{"compound": "NbRuFeIn", "space_group": "F-43m", "system": "-1.5% biaxial strain in the (001) plane", "method": "PBEsol+SOC", "calculated band gap E_g [eV]": 0.00}
{"compound": "Y2AlBN4", "space_group": "P-6m2", "method": "vdW-DF3-opt1", "calculated band gap E_g [eV]": 0.00}
{"compound": "GeAs2", "space_group": "Pa-3", "method": "HSE06", "calculated band gap E_g [eV]": 0.00, "measured": "GeAs2 (Pbam): band gap 1.06 eV"}
{"compound": "TaNbWRu3", "space_group": "P4mm", "method": "TM", "calculated band gap E_g [eV]": 0.00}